Task: estimate the DFT (PBEsol) result for ferroelectric NaNO2.
Answer: mean atomic volume 13 A^3/atom
In experiments on NaNO2 (Imm2), the volume is 13.92 Å³/atom (diffraction).

Task: estimate the HSE06@PBE result for a (11-20)-oriented MgPbSSe surface [#160] (4.0 Å film).
Answer: calculated band-gap energy 3.3 eV

Q: What does PBE0@PBE give for a (110)-oriented SiO2 surface [#82] (18.8 Å film)?
A: The calculated band-gap energy is 6.4 eV.
As measured, bulk SiO2 (phase not stated) has a band gap of 9.0 eV (indirect).

Task: estimate the r2SCAN+D3(BJ) result for NbTaNa2O6 [#146].
Answer: electron effective mass 2.78 m0

Q: What does DFT (PBE) give for a neutral nitrogen self-interstitial in HfTi2CN2 [#139] (30-atom cell)?
A: The DOS within ~0.4 eV of EF is 0.307 states/eV per atom.

Task: estimate the DFT-LDA result for cobalt on the titanium site in NbTiSr2O6 [#123] (1 in 4) (remark: doubtful).
Answer: spin polarization near the Fermi level -11.83 %

Q: What does DFT (PBE) give for a (100) film of NaZnSb (about 9 Å thick, with Sn for the outermost Zn)?
A: The calculated Eg^dir is 0.321 eV.

Q: What does DFT (PBEsol) give for a neutral fluorine vacancy (site 6 of 8) in CdBa3F8 [#6] (24-atom cell) (remark: doubtful)?
A: The net μ_spin per cell is 0.259 Bohr magnetons and the largest local magnetic moment (spin contribution) is 0.018 Bohr magnetons.

Task: estimate the DFT (PBEsol) result for CdZn3Te4 [#215] (remark: doubtful: it includes the strain energy of another functional's geometry).
Answer: E_mix (ref. CdTe and ZnTe, both F-43m) 9.783 meV atom⁻¹

Task: estimate the r2SCAN+D3(BJ) result for Na3Cl2Br [#139] (remark: doubtful: it includes the strain energy of another functional's geometry).
Answer: ΔHf -2.1 eV atom⁻¹

Task: estimate the DFT (PBEsol) result for Au5Mn2 [#12].
Answer: a 9.155 Å, lattice parameter b 3.867 Å, unit-cell parameter c 6.528 Å, crystal density 15.85 g/cm3, average nearest-neighbor distance 2.787 Å and cell angle beta (conventional cell) 96.89 degrees

Q: What does DFT (PBEsol) give for hexagonal close-packed Re (remark: doubtful)?
A: The ⟨vF⟩ is 5.146 10⁵ m/s.

Task: estimate the DFT (PBE) result for iron on the nickel site in CuNi [#187] (1 in 18) (remark: doubtful).
Answer: DOS within ~0.4 eV of EF 0.935 states/eV per atom and spin polarization near the Fermi level -26.40 %

Q: What does r2SCAN meta-GGA give for a neutral phosphorus vacancy in Fe4LaP12 [#204] (34-atom cell)?
A: The DOS within ~0.4 eV of EF is 0.176 states/eV per atom.

Task: estimate the DFT (PBEsol) result for a neutral oxygen self-interstitial in V3NaO8 [#11] (48-atom cell, from the pure elements).
Answer: formation energy E_f 0.7 eV

Q: What does DFT (PBE) give for Ga3AlZnCdO8 [#8]?
A: The crystal density is 5.792 g/cm3, the average nearest-neighbor distance is 1.927 Å, the a is 10.33 Å, the lattice parameter b is 6.116 Å, the unit-cell parameter c is 5.949 Å and the cell angle beta (conventional cell) is 124.3 degrees.